Computed values

Task: estimate the r2SCAN result for tetragonal ScAu2 (space group I4/mmm).
Answer: bulk modulus 132 GPa

Task: estimate the r²SCAN+U result for triclinic Mg2CrWO6 (space group P1).
Answer: formation energy -2.54 eV/atom

Q: What does r²SCAN+rVV10 give for a (100)-oriented surface of monoclinic CuCdZnTe3 (space group C2/m) (remark: may be polar)?
A: The surface energy is 0.28 J/m2.

Q: What does r2SCAN give for rhombohedral NaSc2Ti6Mo2N11 (space group R-3m)?
A: The shear modulus is 155 GPa and the Young's modulus is 383 GPa.

Task: estimate the r²SCAN+rVV10 result for tetragonal KInTe2 (space group I4/mcm).
Answer: shear modulus 14 GPa and Young's modulus 34.5 GPa

Q: What does r2SCAN give for the (110) surface of NiGaAl (space group F-43m) (no spin)?
A: The surface energy is 1.51 J/m2.

Q: What does r²SCAN+rVV10 give for trigonal Zn3BeTe4 (space group P3m1)?
A: The net magnetic moment is 0.00 μB/atom.

Task: estimate the r²SCAN+rVV10 result for orthorhombic HgV2O6 (mercury(II) metavanadate) (space group Pbca).
Answer: volume 11.5 Å³/atom
Measurements on HgV2O6 (Pbca) find a volume of 11.81 Å³/atom (diffraction).

Q: What does r2SCAN give for a (001)-oriented surface of orthorhombic Lu2SnO (space group Cmcm)?
A: The work function is 3.70 eV.

Task: estimate the HSE06 result for monoclinic manganese metagermanate.
Answer: formation energy -1.85 eV/atom

Q: What does r²SCAN+rVV10 give for tetragonal SrBiO2Cl (space group I4mm) (remark: with spin-orbit coupling)?
A: The energy above competing phases is 41 meV/atom.

Task: estimate the DD-r²SCANH with spin-orbit coupling result for monoclinic LiSr3AlSb2Se2 (space group P2/m).
Answer: calculated band gap 1.36 eV

Task: estimate the r2SCAN result for trigonal Ba5W4O15 (space group P-3m1).
Answer: calculated band gap 0.00 eV

Task: estimate the r²SCAN+U+rVV10 result for the (001) surface of Cu2V2O7 (space group C2).
Answer: ionization energy 7.16 eV

Q: What does r2SCAN give for the (102) surface of CdPdIn2Te4 (space group I-42m)?
A: The ionization energy is 4.87 eV.

Task: estimate the r²SCAN (on a learned potential's structures, which DFT didn't relax again where its forces were small, with any size correction from that potential's own relaxations) result for Ca2GaAlO5 (space group Ima2) (ion: Cu, by: interstitial, directions: 1).
Answer: migration barrier for interstitial Cu along the easiest path 0.37 eV

Q: What does r2SCAN give for TaN (space group I41md)?
A: The formation energy is -1.30 eV/atom.
Measurements on TaN (hexagonal) find a formation enthalpy of -251 kJ/mol (298 K).

Task: estimate the r²SCAN, against HSE06's band edges result for a H interstitial in wurtzite boron monophosphide.
Answer: defect's donor level, below the conduction-band bottom 0.97 eV, defect's acceptor level, above the valence-band top 0.78 eV, defect's deepest level, from the nearer band edge 0.78 eV and formation energy of interstitial H⁺ at the valence-band top 2.76 eV

Task: estimate the HSE06 result for tetragonal NaCuZnSiS4 (space group I-4).
Answer: calculated band gap 3.25 eV

Q: What does r2SCAN give for tetragonal KLaFe2Co2As4 (space group P-4m2)?
A: The shear modulus is 30 GPa and the Young's modulus is 75 GPa.

Q: What does r2SCAN give for a (115)-oriented surface of monoclinic Ti4Ta3GaAlC6 (space group P2/m)?
A: The work function is 3.85 eV.

Task: estimate the r2SCAN result for a (10-13)-oriented surface of hexagonal Mn3GeAs2 (space group P63/mmc).
Answer: surface energy 1.05 J/m2

Q: What does r2SCAN give for cubic Cr2Be3Si (space group P4332)?
A: The bulk modulus is 131 GPa.

Q: What does r²SCAN+rVV10 give for monoclinic ordered CsGa0.5Al0.5Te2 (space group C2/c)?
A: The net magnetic moment is 0.00 μB/atom.

Task: estimate the HSE06+D3 result for trigonal InNHF (space group P-3m1).
Answer: net magnetic moment 0.00 μB/atom

Task: estimate the r²SCAN+U result for orthorhombic Ti2O3 (dititanium trioxide) (space group Cmcm).
Answer: formation energy -3.06 eV/atom
Experimentally, Ti2O3 (R-3c) has a formation enthalpy of -1536 kJ/mol (298 K).

Q: What does r2SCAN give for double perovskite Sr2InSbO6?
A: The volume is 13.4 Å³/atom.

Q: What does HSE06 with spin-orbit coupling where it matters, averaged at 300 K, over all directions give for orthorhombic ordered Cd0.5Zn0.5BeTe2 (space group Pmn21)?
A: The mean hole mass in HSE06 is 0.40 mₑ.

Task: estimate the r2SCAN result for tetragonal KAg2Se2 (space group I4/mmm).
Answer: volume 24.8 Å³/atom

Task: estimate the r2SCAN result for monoclinic Ba9Zr8TeO27 (space group Cm).
Answer: net magnetic moment 0.00 μB/atom

Task: estimate the r²SCAN+rVV10 result for orthorhombic Cs2S2 (dicesium disulfide) (space group Immm).
Answer: net magnetic moment 0.00 μB/atom

Task: estimate the r2SCAN result for trigonal HfZr2N3 (space group P-3m1).
Answer: shear modulus 161 GPa and Young's modulus 403 GPa